First-principles data

Q: What does r²SCAN give for the Zn2AuZr (331) surface (space group Fm-3m)?
A: The γ_surf is 1.3 J m⁻².

Task: estimate the a learned potential, on slabs that it relaxed and DFT didn't result for Sc9Te2 (space group Cmc21).
Answer: area-weighted surface energy of the Wulff shape (MLIP-relaxed slabs, no DFT relaxation) 1.30 J m⁻², area fraction of the dominant facet family in the Wulff shape (MLIP-relaxed slabs, no DFT relaxation) 19 %, equilibrium morphology flatness from MLFF-optimised slabs without DFT re-optimisation 1.11, elongation of the equilibrium crystal shape from slabs relaxed with a machine-learned potential rather than DFT 1.05 and sphericity Ψ of the Wulff construction from slabs optimized with a machine-learned interatomic potential and not with DFT 0.96

Task: estimate the r²SCAN result for a neutral vacant oxygen site in Ir2InBa3O9 (space group P63/mmc) (at the O-rich extreme).
Answer: E_form 3.0 eV

Task: estimate the r²SCAN result for wurtz-stannite CdLi2SiS4.
Answer: atomic volume 21 A^3/atom

Task: estimate the r2SCANh result for Ba24Ge7SiO40 (space group I-4m2).
Answer: atomic volume 17 A^3/atom

Q: What does r2SCAN+rVV10 give for Ag7BaCl12 (space group Im-3)?
A: The elongation of the Wulff shape is 1, the flatness of the minimum-surface-energy crystal shape is 1, the average surface energy of the equilibrium crystal shape is 0.342 J m⁻², the formation energy E_f of 5 nm NPs is -0.928 eV atom⁻¹ and the degree of sphericity of the equilibrium crystal habit is 0.96.

Q: What does r2SCAN+rVV10 give for TaAuO3 (space group C2/m)?
A: The magnetic moment is 0.0 Bohr magnetons per atom.

Task: estimate the DFT-LDA result for Cu6CaGe2 (space group P4/mmm) (compare: mixture).
Answer: volume in the local-density approximation 13.94 A^3/atom and E_f (LDA) -0.193 eV atom⁻¹

Task: estimate the HSE result for Sb2Se2S (space group R3m).
Answer: calculated band gap 0.6 eV
Measurements on Sb2Se2S (alloy, Pnma) find a band gap of 1.25 eV (nanostructure, optical absorption).

Q: What does r²SCAN give for the Cd7HgBe8Ge16P32 (211) surface (space group I-4)?
A: The γ_surf is 0.8 J m⁻².

Task: estimate the r2SCAN+D4 result for HgC4N2H14Cl4 (space group P21/c).
Answer: K0 20 GPa

Task: estimate the HSE06, as a correction to r2SCAN+rVV10 result for the InSbSe3 (001) surface (space group Pnma).
Answer: E_vac − E_VBM (HSE06) 5.90 eV and E_vac − E_CBM (HSE06, most stable face) 4.41 eV

Task: estimate the r²SCAN result for La2Cu7Al3 (space group P2/m).
Answer: degree of current spin polarization (negative when minority-spin dominated) 0.00 %, ħω_p (minimum over directions) 3.86 eV, maximum directional plasma frequency ωp,max 4.64 eV, ρ0λ 14.3 10⁻¹⁶ Ω m², product of bulk resistivity and mean free path along the most favourable axis 13.0 10⁻¹⁶ Ω m² and ρλ figure of merit along the least favorable axis 16.9 10⁻¹⁶ Ω m²

Task: estimate the r2SCANh result for AlGa7Cd16Ag8S32 (space group Cm).
Answer: magnetic moment 0.0 Bohr magnetons per atom

Task: estimate the r2SCAN+rVV10 result for Ti2In2O7 (space group C2/m).
Answer: mass density 4.86 g/cm³, ΔE vs. competing phases 56 meV per atom and cohesive energy 5.85 eV atom⁻¹

Task: estimate the r²SCAN result for V8In7BiO28 (space group C2).
Answer: atomic volume 14 A^3/atom

Task: estimate the HSE06, as a correction to r2SCAN+rVV10 result for the Al2Cu2TeS3 (001) surface (space group C2).
Answer: E_vac − E_VBM (HSE06) 6.07 eV and electron affinity χ calculated with HSE06 3.69 eV

Q: What does r2SCAN+rVV10 give for wurtzite MgS (space group P63mc)?
A: The mass density is 2.08 g/cm³, the ΔE vs. competing phases is 49 meV per atom and the cohesive energy is 4.10 eV atom⁻¹.
As measured, MgS (Fm-3m) has a density of 2.68 g/cm³ (pycnometry) and a cohesive energy of 185 kcal/mol (six-coordinate structure).

Task: estimate the HSE result for orthorhombic Zn2BaAs2.
Answer: calculated minimum direct band gap 0.76 eV and calculated SOC-corrected band gap 0.70 eV
Experimentally, Zn2BaAs2 (tetragonal ThCr2Si2-type (beta), I4/mmm) has a band gap of 0.23 eV (ceramic, four-probe dc conductivity).

Task: estimate the r²SCAN result for Ba2AgO3 (space group Immm).
Answer: elongation of the Wulff shape 1.03, flatness of the minimum-surface-energy crystal shape 1.064, fractional area of the dominant set of symmetry-equivalent faces on the Wulff polyhedron 54 %, average surface energy of the equilibrium crystal shape 0.55 J m⁻², formation energy E_f of 5 nm NPs -1.954 eV atom⁻¹ and degree of sphericity of the equilibrium crystal habit 0.84

Q: What does derived from HSE06, and from the study of doping limits (r2SCAN, against HSE06's band edges) give for YZnAsO (space group P4/nmm)?
A: The width of the Fermi-level window between the doping limits is 1.47 eV.

Q: What does r²SCAN give for BaRhO3 (space group C2/m)?
A: The mass density is 6.85 g/cm³, the ΔE vs. competing phases is -8 meV per atom, the cohesive energy is 5.06 eV atom⁻¹ and the DOS at EF is 0.27 per eV per atom.

Task: estimate the r2SCAN+rVV10 result for NbBO4 (space group I41/amd).
Answer: atomic volume 9 A^3/atom
In the lab, it shows a volume of 8.81 Å³/atom (diffraction).

Task: estimate the r²SCAN result for SnHgCu2SeS3 (space group Cm).
Answer: mass density 5.84 g/cm³, ΔE vs. competing phases 27 meV per atom and cohesive energy 3.22 eV atom⁻¹